DFT results

[SevenNet-l3i5 (machine-learned potential)] tetragonal MgCdTe2 (P-4m2), under uniaxial strain of +2.4% in the [001] direction: volume = 35.6 Å³/atom
[DFT (PBE)] δ′-NbN (P63/mmc), under uniaxial strain of +0.8% in the [0001] direction: volume = 10.9 Å³/atom [experiment: unstrained NbN (P63/mmc): volume 10.55 Å³/atom (diffraction)]
[DFT (r2SCAN)] hcp Ru (P63/mmc): volume = 13.5 Å³/atom [experiment: volume 13.55 Å³/atom (diffraction)]
[DFT (PBEsol)] W3Pt (Pm-3m): volume = 15.4 Å³/atom
[PET-OMAD-S (machine-learned potential)] cadmium thiogallate (CdGa2S4): volume = 22.2 Å³/atom [experiment: volume 22.37 Å³/atom (diffraction)]
[DFT (PBEsol)] orthorhombic Bi2TeO6 (Cmce): volume = 13.4 Å³/atom
[DFT-LDA] Se (R-3): volume = 23.6 Å³/atom [experiment: volume 27.51 Å³/atom (diffraction)]
[MACE-MPA-0 (machine-learned potential)] orthorhombic Ta2VNbO10 (Amm2), pressurized to 15 GPa: volume = 14.4 Å³/atom
[DFT-LDA] tetragonal Na3BiO4 (I-42m): volume = 16.4 Å³/atom [experiment: Na3BiO4 (P2/c): volume 13.08 Å³/atom (diffraction)]
[DFT-LDA] B2 CsCl: volume = 31.1 Å³/atom [experiment: volume 34.84 Å³/atom (diffraction)]
[non-SCC DFTB (tight binding)] alpha-quartz SiO2 (P3221), +1.2% biaxial strain in the (0001) plane: volume = 12.6 Å³/atom [experiment: unstrained SiO2 (P3221): volume 12.56 Å³/atom (298 K, diffraction)]
[DFT (PBEsol)] TiCoNi2Al2 (Amm2), at 12 GPa: volume = 11.5 Å³/atom
[WC] PbZnSSe (P3m1), at 2 GPa: volume = 26.9 Å³/atom
[DFT (PBE)] monoclinic GeSiO4 (Cc): volume = 16.2 Å³/atom
[GFN1-xTB (tight binding)] monoclinic SnGeSi10 (Cm), (001)-plane biaxial strain: -1.2%: volume = 22.5 Å³/atom
[DFT (PBEsol)] BaSnZr2O6 (Pmm2), +1% biaxial strain in the (001) plane: volume = 14.7 Å³/atom